Computed values

Q: What does PBE give for trigonal CaZnO₂ in P3m1 (at 0.5 GPa)?
A: The atomic volume is 15.0 Å³ per atom.

Measurements on BNbO4 (I41/amd) find a volume of 8.81 Å³/atom (diffraction).
Task: estimate the rev-vdW-DF2 result for BNbO4 in Cmmm.
Answer: atomic volume 9.5 Å³ per atom

Task: estimate the MACE-MPA-0+D3(BJ) (machine-learned potential) result for trigonal Ga₃Sc₂AlPN₅ in P3 (+1.5% biaxial strain parallel to (112̄0)).
Answer: atomic volume 13.3 Å³ per atom

Task: estimate the PBE result for L10 PtPd.
Answer: atomic volume 15.4 Å³ per atom

Q: What does PBE give for trigonal V₂Ag₉Al₃ in P3̄m1?
A: The atomic volume is 18.8 Å³ per atom.

Task: estimate the SevenNet-0 (machine-learned potential) result for trigonal W₂MoCrN₄ in P3̄m1.
Answer: atomic volume 9.9 Å³ per atom

Task: estimate the rev-vdW-DF2 result for Al2NP in P-6m2.
Answer: atomic volume 16.6 Å³ per atom

Task: estimate the PBE result for orthorhombic Mn₃Ni₄Ge₄ in Immm.
Answer: atomic volume 13.7 Å³ per atom

Q: What does r2SCAN give for InGa2Al3N6 in Cm?
A: The atomic volume is 11.5 Å³ per atom.

Task: estimate the PBE+D3(BJ) result for trigonal In₂Ga₂SSe₃ in P3m1.
Answer: atomic volume 26.0 Å³ per atom

Task: estimate the PBEsol result for tetragonal YbSnWO₆ in P4mm (at 6 GPa).
Answer: atomic volume 12.9 Å³ per atom

Task: estimate the PBE result for tetragonal HfS₂ in P4₂/nmc.
Answer: atomic volume 20.4 Å³ per atom

Task: estimate the PBEsol result for CaBe2Ge2-type SrPt₂As₂ (+1.5% biaxial strain parallel to (001)).
Answer: atomic volume 19.8 Å³ per atom

As measured, WN (P-6m2) has a volume of 10.23 Å³/atom (diffraction).
Task: estimate the PBEsol result for hexagonal WN in P6₃mc.
Answer: atomic volume 11.6 Å³ per atom

Q: What does PET-OMAD-S (machine-learned potential) give for tetragonal Ba₂ZrTiO₆ in P4/mmm (-1.6% [001] uniaxial strain)?
A: The atomic volume is 13.5 Å³ per atom.

Measurements on HfSiO4 (I41/amd) at ambient pressure find a volume of 10.73 Å³/atom (diffraction).
Q: What does MACE-MPA-0 (machine-learned potential) give for orthorhombic HfSiO₄ in Pmmm (at 5 GPa)?
A: The atomic volume is 10.3 Å³ per atom.